Simulation summary

compound	symmetry	case	theory	average volume per atom [Å³ per atom]	measured
hcp Ir	-	-1% (0001) biaxial strain	GGA-PBEsol	14.0	unstrained Ir (Fm-3m): volume = 14.15 Å³/atom (diffraction)
WPt3	I4/mmm	-0.75% (001) biaxial strain	PET-OMat-S (machine-learned potential)	15.4	-